| Formula | Symmetry | Case | Method | Remark | Result | experiment |
|---|---|---|---|---|---|---|
| tetragonal Au2Yb | I4/mmm | Y-for-Yb substitution (Y_Yb), 1 in 9 | r2SCAN | - | cell parameter a 3.716 Å; cell length c 9.051 Å; mean distance between the dopant and its 10 nearest neighbours 3.025 Å; change in average atomic volume -0.043 % | - |
| Mg4Pb4Te3SSe4 | P1 | - | HSE06 | - | avg. distance from Te to its 6 NNs 3.067 Å | - |
| orthorhombic Ga3AgAu4Sr2 | C222 | - | r2SCAN | - | cell parameter a 6.367 Å; length of lattice vector b 6.369 Å; cell length c 10.78 Å | - |
| hexagonal KTe | P-62m | - | r2SCAN | - | cell parameter a 9.565 Å; cell length c 6.538 Å | a = 9.664, c = 6.478 Å (diffraction) |
| orthorhombic TaCa3N3 (001) surface | Cmcm | 5.1 Å film | N12 | - | theoretical energy band gap 1.18 eV | - |
| monoclinic ZnNi4O5 (100) surface | C2/m | 8.5 Å film | PBEsol | not the ground state | work function φ 5.96 eV | - |
| hexagonal ZnPtBa | P6_3/mmc | neutral Zn vacancy defect (Vac_Zn), 24-atom cell | r2SCAN | - | mean radial displacement of the defect's first coordination shell (positive outward) 0.184 Å; displacement d_max of the most displaced host atom 0.184 Å | - |
| Sn3GeSi2 | I-4m2 | neutral O interstitial, 30-atom cell, from the pure elements | HSE06 | doubtful: it includes the strain energy of another functional's geometry | E_f -2.06 eV | - |
| L12 GaFe3 | - | Be-for-Fe substitution (Be_Fe), 4.17% Be | PBEsol | - | cell parameter a 3.588 Å; mean distance between the dopant and its 12 nearest neighbours 2.513 Å; change in average atomic volume -0.836 % | - |
| monoclinic In3BiS6 | P2_1/m | - | PBEsol | - | formation energy from the elements -0.52 eV per atom | - |
| AgRhSr4 | - | (010)-oriented film, about 14 Å thick (on the ordered crystal's own axes), with Ca for the outermost Sr | PBEsol | - | electronic density of states near the Fermi level (within about 0.2 eV) 0.669 states/eV per atom | - |
| wolframite-type VInO4 | P2/c | Sc-for-vanadium substitution (Sc_V), 1 in 4 | LDA | doubtful: it includes the strain energy of another functional's geometry | substitution energy E_sub 2.81 eV | - |
| ZrMoSi | Pnma | (001) surface, 8.2 Å film | HSE06 | doubtful: it includes the strain energy of another functional's geometry | surface formation energy 2.68 J/m^2 | - |
| ZrNi2Al5 | I4/mmm | W substituting for Zr, 1 in 5 | r2SCAN | - | cell parameter a 3.976 Å; cell length c 14.38 Å; mean distance between the dopant and its 12 nearest neighbours 2.850 Å; change in average atomic volume -1.774 % | - |
| LiLa2FeO6 | R-3 | Ca substituting for La, 1 in 8 | HSE06 | not the ground state; doubtful: it includes the strain energy of another functional's geometry | substitution energy E_sub 4.84 eV | - |
| Ti4RuAlN2 | P-6m2 | Ir substituting for Ru, 1 in 4 | PET-OMat-S (machine-learned potential) | - | substitution energy E_sub -0.80 eV | - |
| orthorhombic GeSi7 | Pmn2_1 | - | r²SCAN0 | - | theoretical maximum bandgap in the neighbourhood of the Fermi energy 1.876 eV; theoretical highest occupied to lowest unoccupied eigenvalue gap 1.876 eV | - |
| O1-NiO2 | P-3m1 | In-for-Ni substitution (In_Ni), 1 in 9 | rVV10 | - | net magnetic moment of the simulation cell (spin only) 1 μB; largest atomic spin magnetic moment 0.136 μB | - |
| tetragonal Bi2PdRuHf2 (010) surface | I-42d | 4.5 Å film | PBEsol | - | ionization potential 4.08 eV | - |
| Zr2Ge | - | (101)-oriented film, about 10 Å thick | HSE06 | doubtful: this k-mesh is coarse for a metal | work function φ 3.37 eV | - |
| orthorhombic Al4CuNi3 | Pmmm | - | r²SCAN+SOC | - | electronic density of states near the Fermi level (within about 0.4 eV) 0.328 states/eV per atom | - |
| hexagonal SiO2 | P6_322 | Br-for-O substitution (Br_O) (site 1 of 2), 1 in 24 | DD-r²SCANH | - | theoretical highest occupied to lowest unoccupied eigenvalue gap 4.555 eV; net magnetic moment of the simulation cell (spin only) 1 μB; largest atomic spin magnetic moment 0.202 μB | - |
| CaHI | - | Sr-for-Ca substitution (Sr_Ca) in a sheet, 12.5% Sr | LDA | - | electron affinity (EA) 2.95 eV | - |
| monoclinic Sn2TeSe6 | C2/m | - | PET-OMat-S+D3(BJ) (machine-learned potential) | - | formation energy from the elements -0.27 eV per atom | - |
| tetragonal Al2ZnSe4 (101) surface | I-42m | 14.6 Å film | LDA | - | electron affinity (EA) 4.31 eV | - |
| hexagonal La2AsSb (11-20) surface | P6_3/mmc | 4.4 Å film | HSE06 | - | theoretical energy band gap 1.18 eV | - |
| rhombohedral CoFe2Mn2 (11-20) surface | R3m | 3.6 Å film | HISS | - | electronic density of states near the Fermi level (within about 0.2 eV) 0.144 states/eV per atom; electron spin polarization in an energy window around E_F 52.83 %; largest atomic spin magnetic moment 4.096 μB | - |
| orthorhombic Zr2Hf (001) surface | Cmcm | 7.6 Å film | PBEsol | - | work function φ 4.36 eV | - |
| tetragonal InScN2 | P4mm | - | HSE06 | - | theoretical maximum bandgap in the neighbourhood of the Fermi energy 1.458 eV; theoretical highest occupied to lowest unoccupied eigenvalue gap 1.458 eV | - |
| A15 AuTa3 | - | Zn-for-Au substitution (Zn_Au), 1 in 8 | PET-OMAD-S (machine-learned potential) | - | substitution energy E_sub 0.47 eV | - |
| tetragonal Zn2Rh2Y (100) surface | P4/mbm | 18.0 Å film | rev-vdW-DF2 | doubtful: it includes the strain energy of another functional's geometry | surface formation energy 1.94 J/m^2 | - |
| Mg5Ag5Zn2 | C2/m | neutral Mg vacancy (site 2 of 3), 36-atom cell | PBEsol | - | electronic density of states near the Fermi level (within about 0.4 eV) 0.311 states/eV per atom | - |